First-principles data

r²SCAN run on Mn2O7Rb2Sb2 (Imm2, No. 44) finished: net spin moment = 0.61 Bohr magnetons per atom
PBEsol run on B2 FeRh, (001) plane strained biaxially by -1.5% finished: net spin moment = 2.10 Bohr magnetons per atom; vs expt.: unstrained FeRh (CsCl-type, Pm-3m): saturation moment per atom 1.85 μB (polycrystal, 52.0 at.% Rh; high-temperature ferromagnetic phase, extrapolated to 0 K, magnetization)
HSE06 run on NiAs-type CrTe (remark: not the ground state) finished: net spin moment = 0.00 Bohr magnetons per atom; vs expt.: saturation moment per atom 1.25 μB (0 K)
PW91 run on rutile O2V finished: net spin moment = 0.33 Bohr magnetons per atom
PBEsol run on kalininite (Cr2S4Zn), uniaxially strained by -1.5% along [001] finished: net spin moment = 0.85 Bohr magnetons per atom; vs expt.: unstrained Cr2S4Zn (Fd-3m): saturation moment per atom 0.8571 μB (single crystal, in a saturating field, 1.5 K, pulsed-field magnetisation)
revTPSS run on CoNi (Fd-3m, No. 227) finished: net spin moment = 1.13 Bohr magnetons per atom; vs expt.: Co0.5Ni0.5 (alloy, fcc, Fm-3m): saturation moment per atom 1.173 μB (298 K)
PBE run on FeO2Zn (Pmmm, No. 47), using the CdFeO2 cell parameters finished: net spin moment = 0.00 Bohr magnetons per atom
r²SCAN run on rhombohedral BiFeO3, under 1.5 GPa pressure finished: net spin moment = 0.00 Bohr magnetons per atom; vs expt.: BiFeO3 (perovskite): saturation moment per atom 0.01 μB (in a saturating field, 5 K, weak ferromagnetism of canted antiferromagnet, epitaxial film, SQUID magnetometry)
PBE run on Fe3Si (Pm-3m, No. 221) finished: net spin moment = 1.56 Bohr magnetons per atom; vs expt.: Fe3Si (D0_3 (AlFe3 type), Fm-3m): saturation moment per atom 1.21 μB (6.5 K)
HSE06 run on MoO6Sr2Ti (I4/m, No. 87) finished: net spin moment = 0.20 Bohr magnetons per atom
PBEsol run on BaMnS3 (P63/mmc, No. 194), ferromagnetic finished: net spin moment = 0.59 Bohr magnetons per atom
rev-vdW-DF2 run on Se2Te2VW (P-6m2, No. 187), (10-10)-layered antiferromagnetic order finished: net spin moment = 0.00 Bohr magnetons per atom
PBEsol run on NiPd (R-3m, No. 166) finished: net spin moment = 0.52 Bohr magnetons per atom
LDA run on Fe4Pd (Fmmm, No. 69) finished: net spin moment = 1.99 Bohr magnetons per atom
rev-vdW-DF2 run on MoS6Sn2 (C2/m, No. 12), uniaxially strained by +1% along [100] finished: net spin moment = 0.08 Bohr magnetons per atom
PBEsol run on CaMn2O6Sr (Fm-3m, No. 225), using the SrCaTi2O6 cell parameters finished: net spin moment = 0.60 Bohr magnetons per atom
PBEsol run on FeO (R-3m, No. 166) finished: net spin moment = 0.00 Bohr magnetons per atom
LDA run on Co3CrSe4Tl2 (P-4m2, No. 115), applied [110]–[001] shear of +3.6% (remark: doubtful) finished: net spin moment = 0.37 Bohr magnetons per atom
PBEsol run on MnO4Sr2 (I4/mmm, No. 139) finished: net spin moment = 0.00 Bohr magnetons per atom
LDA run on BIr3Li3Ti2 (R3m, No. 160), using the Li3Zr2Ir3B cell parameters finished: net spin moment = 0.00 Bohr magnetons per atom
PBEsol run on hcp Ni, (11-20) plane strained biaxially by -2.4% finished: net spin moment = 0.61 Bohr magnetons per atom; vs expt.: unstrained Ni (fcc): saturation moment per atom 0.62 μB (total moment, extrapolated to 0 K, spontaneous magnetisation)
r²SCAN run on AgCr3NaO7 (Fmmm, No. 69) finished: net spin moment = 0.50 Bohr magnetons per atom
LDA run on Fe2CoNi (Cmcm) finished: net spin moment = 1.87 Bohr magnetons per atom
r²SCAN run on CrO2Pd (C2/m, No. 12), uniaxially strained by -1.5% along [010] finished: net spin moment = 0.00 Bohr magnetons per atom
LDA run on CLiNi3 (Pm-3m, No. 221), using the MgCNi3 cell parameters finished: net spin moment = 0.10 Bohr magnetons per atom
PBEsol run on CsF3Mn (Pm-3m, No. 221), using the CsTiF3 cell parameters finished: net spin moment = 1.00 Bohr magnetons per atom
WC run on CoFeMnNi (Pmmm, No. 47), using the FeCoPtNi cell parameters finished: net spin moment = 1.67 Bohr magnetons per atom; vs expt.: unstrained CoFeMnNi (fcc, Fm-3m): saturation moment per atom 0.19 μB (as-cast, not at 0 K)
LAK run on Co12Hf2P7 (P-6, No. 174), ferromagnetic finished: net spin moment = 0.52 Bohr magnetons per atom
PBEsol run on BaSrRuO4 (I4mm) finished: net spin moment = 0.07 Bohr magnetons per atom
LDA run on BiFeTe3 (Pm-3m, No. 221) (remark: doubtful) finished: net spin moment = 0.34 Bohr magnetons per atom
LDA run on Co2AgAl (P-6m2) finished: net spin moment = 0.42 Bohr magnetons per atom
PBE run on Co4Nb3Ti (P4/mmm, No. 123), +2% biaxial strain parallel to (001), zero out-of-plane strain finished: net spin moment = 0.79 Bohr magnetons per atom